Computed values

formula; space group; case; functional; average volume per atom [Å³ per atom]; experimental value
tetragonal zirconium(IV) oxide; -; -; PBE; 11.6; volume 11.13 Å³/atom (diffraction)
L11 PtCu; R3̄m; (0001) plane strained biaxially by -1%; PBEsol; 13.3; -
Mg₂CdZn₃Se₆; P3m1; (112̄0) plane strained biaxially by +1%; CHGNet 0.3.0+D3(BJ) (machine-learned potential); 24.8; -
In₄GaP₄As; Cm; -; SevenNet-l3i5 (machine-learned potential); 25.9; -
AgLiTa₂O₆; Cmmm; -; PBE; 12.1; -
Ta₃W; Cmmm; -; PET-MAD-S 1.6 (machine-learned potential); 17.5; -
NaMgAs; P4/nmm; -; PET-OMat-S+D3(BJ) (machine-learned potential); 22.0; volume 23.26 Å³/atom (diffraction)
ZrTi₂GeO₈; Cm; -; LDA; 11.6; -
RbMgBi; P4/nmm; -; revTPSS; 36.4; -
Al₅BN₆; P3m1; under 5 GPa; MACE-MPA-0 (machine-learned potential); 9.7; -
YAg2GaH8; I-4; -; PBEsol; 10.0; -
GaSbSeTe2; C2/m; -; LDA; 26.8; -
HfW; Pm-3m; +2.4% biaxial strain in the (110) plane; PET-OMAD-S (machine-learned potential); 18.2; -
HfZr2VO8; Pmm2; -; PBE; 11.0; -
InGaAlP₃; P3m1; -; PBE; 22.6; -
LaZnSbO; P4/nmm; -; LDA; 20.1; -